Simulation summary

With WC, we obtain for L12 Fe3Ga (space group Pm-3m) a mean atomic volume of 11.9 Å3/atom. In experiments on it, the volume is 12.67 Å³/atom (diffraction). Calculations on monoclinic RbBiO2 (space group C2/c) with PBE yield a mean atomic volume of 22.9 Å3/atom. Calculations on trigonal Ga3PAs2 (space group P3m1) with PET-OMAD-S (machine-learned potential) yield a mean atomic volume of 21.8 Å3/atom. Calculations on monoclinic Pd2TeSe3 (space group P2_1) with PET-OMat-S (machine-learned potential) yield a mean atomic volume of 21.8 Å3/atom.